FeSeI [I212121] / r²SCAN / highest magnetic moment on any atom 3.41 μB / net magnetization 0.00 T / energy of the lowest non-ferromagnetic order relative to the ferromagnetic state -457.3 meV per magnetic atom
2H-FeAgO2 [P63/mmc] / r²SCAN / highest magnetic moment on any atom 3.88 μB / net magnetization 0.00 T / energy of the lowest non-ferromagnetic order relative to the ferromagnetic state -41 meV per magnetic atom
Cs5Ni2Au3O10 [P1] / r2SCAN+U (remark: the magnetic order is undecided) / highest magnetic moment on any atom 0.83 μB / net magnetization 0.05 T / energy of the lowest non-ferromagnetic order relative to the ferromagnetic state 0.0 meV per magnetic atom
rock salt CoO [Fm-3m] / r2SCANh / highest magnetic moment on any atom 2.58 μB / net magnetization 0.00 T / energy of the lowest non-ferromagnetic order relative to the ferromagnetic state -77 meV per magnetic atom; vs lab value: ordered moment = 3.8 μB (rock salt, for Co)
rhombohedral NiLaO3 / r²SCAN / highest magnetic moment on any atom 0.98 μB / net magnetization 0.21 T / abs(P(E_F)) 100 %
EuCa2SbN [P4/mmm] / r²SCAN / highest magnetic moment on any atom 6.63 μB / net magnetization 0.68 T / abs(P(E_F)) 86 % / energy of the lowest non-ferromagnetic order relative to the ferromagnetic state 5.5 meV per magnetic atom
UVN2 [Pnma] / r²SCAN (remark: the magnetic order is undecided) / highest magnetic moment on any atom 1.16 μB / net magnetization 0.28 T / abs(P(E_F)) 54 % / energy of the lowest non-ferromagnetic order relative to the ferromagnetic state -1 meV per magnetic atom
ScTiCu3Al [R3m] / r²SCAN / highest magnetic moment on any atom 1.20 μB / net magnetization 0.00 T / abs(P(E_F)) 0.0 % / energy of the lowest non-ferromagnetic order relative to the ferromagnetic state -1 meV per magnetic atom
Ga2Mn5O8 [I-4] / r2SCAN+U / highest magnetic moment on any atom 4.05 μB / net magnetization 0.00 T / energy of the lowest non-ferromagnetic order relative to the ferromagnetic state -119.3 meV per magnetic atom
CeRhGe [Pnma] / r²SCAN / highest magnetic moment on any atom 0.80 μB / net magnetization 0.00 T / abs(P(E_F)) 0.0 % / energy of the lowest non-ferromagnetic order relative to the ferromagnetic state -9 meV per magnetic atom
FeNiF6 [P-1] / r2SCAN+U / highest magnetic moment on any atom 4.02 μB / net magnetization 0.00 T / energy of the lowest non-ferromagnetic order relative to the ferromagnetic state -32 meV per magnetic atom
Th3USb5 [P63/mcm] / r2SCAN+rVV10 / highest magnetic moment on any atom 2.46 μB / net magnetization 0.00 T / abs(P(E_F)) 0.0 % / energy of the lowest non-ferromagnetic order relative to the ferromagnetic state -7.4 meV per magnetic atom
Co2CdBaO5 [P4mm] / r2SCAN+U / highest magnetic moment on any atom 2.76 μB / net magnetization 0.12 T / abs(P(E_F)) 51 % / energy of the lowest non-ferromagnetic order relative to the ferromagnetic state -74 meV per magnetic atom
Mn3B4O12 [R32] / PBE / highest magnetic moment on any atom 2.24 μB / net magnetization 0.00 T / energy of the lowest non-ferromagnetic order relative to the ferromagnetic state -27 meV per magnetic atom
GdHg5 [P6322] / r²SCAN / highest magnetic moment on any atom 7.15 μB / net magnetization 0.00 T / abs(P(E_F)) 0.0 % / energy of the lowest non-ferromagnetic order relative to the ferromagnetic state -1 meV per magnetic atom
CuFeO3H2F [Cc] / r2SCAN+rVV10 / highest magnetic moment on any atom 3.74 μB / net magnetization 0.00 T / energy of the lowest non-ferromagnetic order relative to the ferromagnetic state -71 meV per magnetic atom
EuNaBO3 [C2/c] / r²SCAN (remark: the magnetic order is undecided) / highest magnetic moment on any atom 6.80 μB / net magnetization 1.12 T / energy of the lowest non-ferromagnetic order relative to the ferromagnetic state 1 meV per magnetic atom
La3NI3 [P-31m] / r2SCAN+rVV10 / highest magnetic moment on any atom 0.09 μB / net magnetization 0.05 T / abs(P(E_F)) 92 % / energy of the lowest non-ferromagnetic order relative to the ferromagnetic state 13.8 meV per magnetic atom
MnPbI4 [R-3m] / r2SCAN+rVV10 / highest magnetic moment on any atom 4.60 μB / net magnetization 0.26 T / energy of the lowest non-ferromagnetic order relative to the ferromagnetic state 0.0 meV per magnetic atom
Fe7As [C2/m] / r²SCAN / highest magnetic moment on any atom 2.78 μB / net magnetization 2.24 T / abs(P(E_F)) 13 % / energy of the lowest non-ferromagnetic order relative to the ferromagnetic state 119 meV per magnetic atom
RuAlO4 [I41md] / r²SCAN / highest magnetic moment on any atom 1.41 μB / net magnetization 0.00 T / energy of the lowest non-ferromagnetic order relative to the ferromagnetic state -222 meV per magnetic atom
MoAlRbI7 [P21] / r2SCAN+rVV10 / highest magnetic moment on any atom 2.15 μB / net magnetization 0.00 T / energy of the lowest non-ferromagnetic order relative to the ferromagnetic state -219 meV per magnetic atom
FeAgBr4 [P-42c] / r2SCAN+U / highest magnetic moment on any atom 3.89 μB / net magnetization 0.00 T / energy of the lowest non-ferromagnetic order relative to the ferromagnetic state -7 meV per magnetic atom
MnLiO2 [P21/c] / r²SCAN / highest magnetic moment on any atom 3.27 μB / net magnetization 0.00 T / energy of the lowest non-ferromagnetic order relative to the ferromagnetic state -36 meV per magnetic atom; vs lab value: MnLiO2 (Pmmn): ordered moment = 3.69 μB (for Mn, 11 K, neutron powder diffraction)